- GaNbO4 in I-4m2, (100) surface, 5.7 Å film: BLYP EA 4.4 eV
- RhNiAs in P4/nmm, (100) facet, film thickness 7.1 Å: DFT (r2SCAN) (remark: doubtful: it includes the strain energy of another functional's geometry) surface formation energy 1.6 J m⁻²
- ZnSe, (10-10)-oriented slab, film thickness ~14 Å: DFT-PBEsol EA 4.0 eV
- ZnSnBi2 in R3m, (11-20) surface, 6.9 Å film: PBE+D3(BJ) DOS near EF (about ±0.2 eV) 0.583 states/eV per atom
- GeSiO4 in Pc, neutral vacancy on the silicon sublattice (V_Si), supercell size: 24 atoms: DFT-PBEsol mean outward displacement of first-shell atoms from the defect site -0.252 Å, maximum host-atom displacement 0.733 Å
- TaNbC2 in P4/mmm: DFT-PBEsol a 3.148 Å, length of lattice vector c 4.434 Å, D_calc 11.26 g/cm³, mean NN distance 2.217 Å, minimum interatomic distance 2.217 Å
- fluorite-type CoSi2 in Fm-3m, (111) surface, 18.6 Å film: DFT-PBEsol DOS near EF (about ±0.2 eV) 0.483 states/eV per atom
- CoNi3SiGe3 in Pm, neutral silicon on the nickel site (Si_Ni) (next to 2 Co, 4 Ge, 2 Ni and 2 Si), 32-atom cell, μi = μi(pure element): DFT-PBEsol ΔEf 2.1 eV
- TaNb2N3 in Amm2, neutral N vacancy (next to 2 Nb and 4 Ta), 30-atom cell, from the pure elements: DFT-PBE (remark: doubtful: it includes the strain energy of another functional's geometry) ΔEf 4.9 eV
- AuSn2Sb2 in C2/c: DFT-PBEsol cell volume per atom 25 Å3/atom
- wurtzite BP, (10-10) facet, film thickness 11.0 Å: hybrid DFT (HSE06) computed band-gap energy 1.3 eV; vs experimental value: bulk BP (zinc blende, F-43m): band gap 2.0 eV
- PtF4 in Fdd2: hybrid DFT (HSE06) computed min. direct gap 3.248 eV
- Cd4ZnHg3Se8 in Cm: DFT (r2SCAN) (remark: doubtful: it includes the strain energy of another functional's geometry) E_form -0.6 eV atom⁻¹
- WZ AlAs, neutral hydrogen interstitial defect (H_i), arsenic-rich, 36 atoms/cell: MS2 (remark: doubtful: it includes the strain energy of another functional's geometry) ΔEf 1.9 eV
- CoNiGeSi in Pmc21, (010) facet, film thickness 17.5 Å: MACE-MPA-0 (machine-learned potential) surface formation energy 2.0 J m⁻²
- In3P2As in P3m1, neutral vacancy on the indium sublattice (V_In) (site 6 of 6), 36-atom cell, μi = μi(pure element): PET-OMAD-S (machine-learned potential) ΔEf 3.9 eV
- CdHgSSe in R3m, (11-20) facet, film thickness 6.4 Å: DFT-PBEsol EA 4.5 eV
- Pd in Fm-3m: DFT (r2SCAN) cell volume per atom 15 Å3/atom; vs experimental value: volume 14.71 Å³/atom (diffraction)
- Ti2AgAl5 in P2: revPBE DOS near EF (about ±0.4 eV) 0.666 states/eV per atom
- Mg4ZnO5, (100) film, about 13 Å thick ({211} on the underlying cubic axes), with Ca for the outermost Mg: PBE+D3(BJ) valence band maximum below the vacuum level 3.0 eV
- TiMoS4 in P-6m2, Sc substituting for Ti, 1 in 4: PBE+D3(BJ) DOS near EF (about ±0.4 eV) 0.171 states/eV per atom
- Fe3Rh3Si2Ge in P-6: SevenNet-l3i5 (machine-learned potential) incompressibility 153 GPa
- ZnGa2S4 in R-3m: r²SCAN+D3(BJ) hole eff. mass (directional harmonic avg.) 0.866 m_0
- rutile GeO2 in P42/mnm, silver replacing germanium (Ag_Ge), dopant: Ag, 12.5%: PBE+D3(BJ) (remark: doubtful) M_tot per cell 0.499 μB, maximum local spin moment 0.170 μB